DFT results

formula  symmetry  system  theory  remark  result  experimental value
tetragonal ordered Zr₀.₅Ti₀.₅S₂  I-4m2, tetragonal  -  PBE  doubtful  density of states within about 0.2 eV of the Fermi level 0.090 states/eV per atom  -
löllingite-type ruthenium diarsenide  -  -  r²SCAN  -  theoretical smallest direct gap 0.938 eV  -
monoclinic ordered GaP₀.₅As₀.₅  Pm, monoclinic  Pm order with 56% unlike pairs  HSE06@PBE  -  theoretical band gap 2.0 eV  GaP0.5As0.5 (alloy, F-43m): band gap 2.05 eV
PdNiGe2  Pmn21  -  MACE-MPA-0 (machine-learned potential)  -  energy of formation -0.3 eV/atom  -
rhombohedral InAl₆P₂Sb₅  R3m, rhombohedral  -  MACE-MPA-0 (machine-learned potential)  -  elastic constant C44 21.68 GPa; Poisson's ratio (Hill average) 0.316; Vickers hardness (empirical estimate) 3.679 GPa; longitudinal speed of sound in a polycrystal 4.724 km/s; transverse speed of sound in a polycrystal 2.450 km/s; elastic Debye temperature 269.9 K  -
orthorhombic LuFe₂Co₂Pb₂  Pnnm, orthorhombic  -  PBE  -  volume 18 Å³/atom  -
Hf2W5N7  C2/m  -  r²SCAN  -  energy of formation -0.5 eV/atom  -
HfZr2TiO8  P-42m  -  PBE  -  lowest optical phonon at the zone centre (negative if imaginary) 105.2 cm⁻¹; mean electronic relative permittivity 5.693  -
low quartz (silica)  -  +1.5% uniaxial strain along [1-100]  HSE06  -  theoretical smallest direct gap 7.857 eV  unstrained SiO2 (P42/mnm): optical gap 8.75 eV (single crystal, 290 K, optical absorption threshold)
monoclinic CoPd₃Ni₂  C2/m, monoclinic  -3% uniaxial strain along [001]  LDA  -  net moment 0.7 μB/atom  -
half-Heusler ScPtSb  -  -  rev-vdW-DF2  -  mean electron mass 1.15 m_e  -
tetragonal ordered Sc₀.₅In₀.₅N  P4/mmm, tetragonal  -  PBE  -  lowest optical phonon at the zone centre (negative if imaginary) 144.2 cm⁻¹  -